Computed values

compound  symmetry  functional  remark  result  measured
InAlTeO6  P312  hybrid DFT (HSE06)  -  calculated band gap 2.8 eV  -
ThCoGa  P-62m  DFT (r2SCAN)  -  density 10.77 g/cm³; energy above competing phases 25 meV/atom; cohesive energy 4.95 eV/atom; states at Fermi level 0.66 per eV per atom  -
α-Rh2O3  -  hybrid DFT (HSE06)  -  magnetic moment 0.0 μB/atom  -
Y4MgAg3  Im-3m  DFT (r2SCAN)  -  density 5.94 g/cm³; energy above competing phases 26 meV/atom; states at Fermi level 0.67 per eV per atom  -
PrOBr  P4/nmm  r2SCAN+rVV10  -  volume 21 Å³/atom  volume 20.59 Å³/atom (293 K, diffraction)
HfTi2N3  Immm  DFT (r2SCAN)  -  volume 10 Å³/atom  -
RbLiHfTe3  Cmcm  r2SCAN, of the electrons alone  -  refractive index 2.922; birefringence 1.081  -
CsCl-type IrGa  -  DFT (r2SCAN)  -  magnetic moment 0.0 μB/atom  -
TlZnGaSe4  I-4  hybrid DFT (HSE06)  -  calculated least direct gap 1.40 eV  -
Sr2AlSbO6  C2/m  DFT (r2SCAN)  -  volume 12 Å³/atom  -
Sc(CN2)F  P4/mbm  hybrid DFT (HSE06)  without LO-TO splitting  highest zone-center phonon 2093 cm-1  -
SrPtAs  P63/mmc  DFT (PBEsol)  -  volume 23 Å³/atom  -